First-principles data

DFT-LDA run on ZnNiSc2 in P4/mmm finished: computed bandgap energy = 0.00 eV
hybrid DFT (HSE06) run on WC in Cmcm, on the lattice of WB finished: computed bandgap energy = 0.00 eV; vs experiment: unstrained WC (P-6m2): band gap = 0 eV (a metal, no gap)
MN15-L run on PbC2N2S2 in P-1 finished: computed bandgap energy = 3.38 eV
r²SCAN+rVV10 run on RhCaP in I41md finished: computed bandgap energy = 0.00 eV
HISS run on Ga2InP3 in Pmm2, using the InGa2As3 cell parameters finished: computed bandgap energy = 1.61 eV
hybrid DFT (HSE06) run on Sr2OIBr in Ima2, -1.5% biaxial strain in the (100) plane finished: computed bandgap energy = 4.80 eV
DFT (r2SCAN) run on Bi2Na2O2SSe in P4mm, +1.5% strain applied along the [001] axis finished: computed bandgap energy = 1.28 eV
DFT (PBEsol) run on CuIrSr2 in R3m finished: computed bandgap energy = 0.00 eV
hybrid DFT (HSE06) run on cubic Hf3N4 finished: computed bandgap energy = 1.93 eV; vs experiment: band gap = 1.8 eV (cubic (c-Hf3N4))
HISS run on CoNiSn4 in P4/mmm finished: computed bandgap energy = 0.00 eV
DFT-LDA run on Al2Sc2Zr in I4/mmm finished: computed bandgap energy = 0.00 eV
MVS run on FeCaSrBaO5 in Imm2, external pressure of 4 GPa finished: computed bandgap energy = 0.00 eV
hybrid DFT (HSE06) run on cubic GaN, +3% biaxial strain parallel to (110) finished: computed bandgap energy = 2.46 eV; vs experiment: unstrained GaN (cubic, F-43m): band gap = 3.3 eV
HISS+SOC run on SnCoLa3 in Pm-3m, +1.6% biaxial strain parallel to (111) finished: computed bandgap energy = 0.00 eV
r²SCAN+rVV10 run on Sn3S2SeTe3 in R3 finished: computed bandgap energy = 0.00 eV
hybrid DFT (HSE06) run on NiIrBaAs2 in I-4m2 finished: computed bandgap energy = 0.00 eV
hybrid DFT (HSE06) run on Cd3Zn3Se2Te4 in P3m1 finished: computed bandgap energy = 0.85 eV
optB86b-vdW run on GaInO3 II finished: computed bandgap energy = 1.46 eV; vs experiment: GaInO3 (β-Ga2O3 type, C2/m): band gap = 3.3 eV (approximate)
hybrid DFT (HSE06) run on AgSb3S6 in C2/m finished: computed bandgap energy = 0.43 eV
hybrid DFT (HSE06) run on Al6PtCuRu4 in C2/m finished: computed bandgap energy = 0.00 eV
DFT (r2SCAN) run on SnSi7 in Amm2 finished: computed bandgap energy = 0.38 eV
hybrid DFT (HSE06) run on post-perovskite MgGeO3 in Cmcm, +1% biaxial strain in the (100) plane finished: computed bandgap energy = 4.59 eV; vs experiment: unstrained MgGeO3 (Pbca): optical gap = 5.68 eV (polycrystal, 295 K, diffuse reflectance)
MGGAC run on MgAl2O4 spinel in Fd-3m finished: computed bandgap energy = 6.66 eV
rev-vdW-DF2 run on Zr3C2 in R-3m, on the lattice of Ta3C2 finished: computed bandgap energy = 0.00 eV
DFT-LDA run on V6CN2 in P-31m, using the Ta6CN2 cell parameters finished: computed bandgap energy = 0.00 eV
HISS run on SnAs in C2/m finished: computed bandgap energy = 0.73 eV
HSE12 run on clausthalite (PbSe), -2.4% biaxial strain parallel to (110) finished: computed bandgap energy = 0.57 eV; vs experiment: unstrained PbSe (NaCl type, Fm-3m): band gap = 0.26 eV (at L)
r²SCAN0 run on In3PAs2 in Imm2 finished: computed bandgap energy = 1.43 eV; vs experiment: In3PAs2 (alloy, F-43m): band gap = 0.7 eV (0 K, transmission edge and photoluminescence)
HSE03+SOC run on Au2BaSb2 in P21/m finished: computed bandgap energy = 0.00 eV
hybrid DFT (HSE06) run on MgGe2O5 in Cmcm finished: computed bandgap energy = 4.37 eV
PBEsol+D3 run on hcp Pb in P63/mmc finished: computed bandgap energy = 0.00 eV; vs experiment: Pb (Fm-3m): band gap = 0 eV (a metal, no gap)
revM06 run on cubic SrF2 finished: computed bandgap energy = 10.66 eV